| crystal | symmetry | case | method | result | measured |
|---|---|---|---|---|---|
| HoMn2Si2 | I4/mmm | - | PBEsol | volume 15 Å³ per atom | volume 15.93 Å³/atom (diffraction) |
| K$_{2}$AgVSe$_{4}$ | Fddd | (100) surface plane, 7.3 Å film | PBEsol | work function 4.1 eV | - |